Computed values

Q: What does r2SCAN+rVV10 give for Cs₂AgBaBr₅ [Cmc2₁]?
A: The volume is 38.1 A^3/atom.

Q: What does r2SCAN+rVV10 give for C6H2Cl2INO2 [Pnma]?
A: The volume is 15.1 A^3/atom.
In experiments on C6H2Cl2INO2 (Pnma), the volume is 15.52 Å³/atom (90 K, diffraction).